DFT-r2SCAN gives ordered RhPdCd₀.₅Zn₁.₅ (P4/mmm, No. 123) a density of 10.53 g/cc, an energy relative to competing phases of 15 meV per atom, a cohesion energy of 3.56 eV atom⁻¹ and an electronic DOS g(EF) of 0.36 per eV per atom.
PBEsol+DMFT at 600 K with a fixed double counting, paramagnetic predicts that Co₃Cu₅ (P4/nmm, No. 129) has a band gap of the paramagnetic state from DMFT of 0.0 eV, a m*/m_band (DMFT) of 2.13, a DMFT-calculated electronic heat capacity coefficient per f.u. of 56.1 mJ/(mol K²), a highest DMFT-calculated instantaneous local moment along the quantization axis of 1.64 Bohr magnetons and a largest persistent on-site moment along one axis in the paramagnetic DMFT solution of 0.91 Bohr magnetons.
DFT-HSE06 gives Na₂RuSbO₆ (R-3, No. 148) a theoretical bandgap of 2.4 eV.
DFT-r2SCAN predicts that Ti₃WN₆ (Fdd2, No. 43) has an enthalpy of formation of -1.1 eV atom⁻¹.
DFT-HSE06 predicts that MgMn₂Te₃ (P4/nmm, No. 129) has a theoretical bandgap of 0.8 eV.
DFT-r2SCAN predicts that Y₂Ga₁₁O₄ (R-3m, No. 166) has a theoretical bandgap of 0.0 eV.
When Ni2MnGa (L2_1, Fm-3m) is measured, the bulk modulus is 146 GPa. DFT-PBEsol gives Ni₂MnGa (I4/mmm, No. 139) a bulk elastic modulus of 185 GPa.
r2SCAN+rVV10 predicts that TaCO4 (I41/a) has a density of 5.19 g/cc, an energy relative to competing phases of 94 meV per atom and a cohesion energy of 6.83 eV atom⁻¹.
r2SCANh predicts that V2SiO4 (Fd-3m) has a theoretical bandgap of 2.8 eV.
a photovoltaic cell's simulation (drift-diffusion, with HSE06's gap and AMSET on r2SCAN's bands) predicts that In13P11S3 (Cc) has a photovoltaic efficiency η under lamplight of 21.5 %, a fill factor (FF) under the lamp of 74 %, a short-circuit current density Jsc normalized to lamp irradiance of 443 mA/W and a Voc (lamp illumination) of 0.65 V.
Measurements on AgF2 (Pbca) find a density of 5.942 g/cm³ (293 K). DFT-r2SCAN gives AgF2 (Pna21) a density of 5.72 g/cc, an energy relative to competing phases of 8 meV per atom and a cohesion energy of 2.85 eV atom⁻¹.
PET-MAD, harmonic, on a structure that the potential relaxed and DFT didn't gives Bi2GeSe5 (P21/c) a lowest zone-center optical phonon frequency (MLIP, imaginary shown as negative) of 12 cm⁻¹, a MLIP highest zone-center phonon frequency without the non-analytical correction of 318 cm⁻¹, a MLIP-predicted frequency of the softest cell-doubling mode (negative for an unstable mode) of 6 cm⁻¹, a MLIP minimum phonon frequency ω_min (negative if imaginary, otherwise 0) of 0 cm⁻¹, a highest phonon frequency from a machine-learned interatomic potential of 318 cm⁻¹ and a ⟨ωph⟩ (ML potential) of 118 cm⁻¹.
DFT-HSE06 predicts that carbon dioxide (C2, No. 5) has a theoretical bandgap of 6.3 eV.
When Sc2Te3 (Fddd) is measured, the volume is 29.41 Å³/atom (298 K, diffraction). the learned potential PET-MAD, at its own relaxed structure and not DFT's gives scandium(III) telluride (R-3, No. 148) an equilibrium volume predicted by a machine-learned interatomic potential of 30.59 A^3/atom, a ML-potential energy of formation for structures optimised with the same potential of -1.462 eV atom⁻¹ and a machine-learned force field energy above the hull of competing phases at MLFF-optimised geometries of -51 meV per atom.
r2SCAN+U gives AuCrF₃ (P1, No. 1) (remark: the magnetic order is undecided) a magnetic moment of 0.0 μB/atom.
HSEsol gives RbScCl3 (Pnma) a cell volume per atom of 26 A^3/atom.
DFT-r2SCAN gives CaY₂Ag₂O₅ (P2₁/m, No. 11) a cell volume per atom of 16 A^3/atom.
r2SCAN+U predicts that MnFe₂F₉ (C2/c, No. 15) has a maximal altermagnetic spin-splitting energy of 0.17 eV, an average altermagnetic (AM) splitting of opposite-spin bands of 0.054 eV and an energy of the lowest non-altermagnetic order relative to the lowest altermagnetic order of 17.4 meV per magnetic atom.
DFT-r2SCAN gives Sr₃Sc₂P₄ (Pnma, No. 62) a density of 3.16 g/cc and a cohesion energy of 4.37 eV atom⁻¹.
DFT-r2SCAN gives Sc₇Pd₃H₈ (P4/mmm, No. 123) a bulk elastic modulus of 109 GPa.
Experiment gives VMn (Pm-3m) a volume of 12.19 Å³/atom (diffraction). DFT-r2SCAN predicts that CsCl-type VMn has a cell volume per atom of 13 A^3/atom.
DFT-r2SCAN gives La₂HfTcO₇ (C222₁, No. 20) a magnetic moment of 0.0 μB/atom.
r2SCAN+U gives SrMoO₂ (P4/mmm, No. 123) a largest atomic magnetic moment of 1.87 Bohr magnetons, a μ0M of 0.00 T and an energy gain of the FM state over the most stable alternative spin configuration of -458 meV per magnetic atom.
DFT-r2SCAN gives InGa₂Ge₃ (Imm2, No. 44) a density of 5.65 g/cc, an energy relative to competing phases of 104 meV per atom, a cohesion energy of 3.18 eV atom⁻¹ and an electronic DOS g(EF) of 0.22 per eV per atom.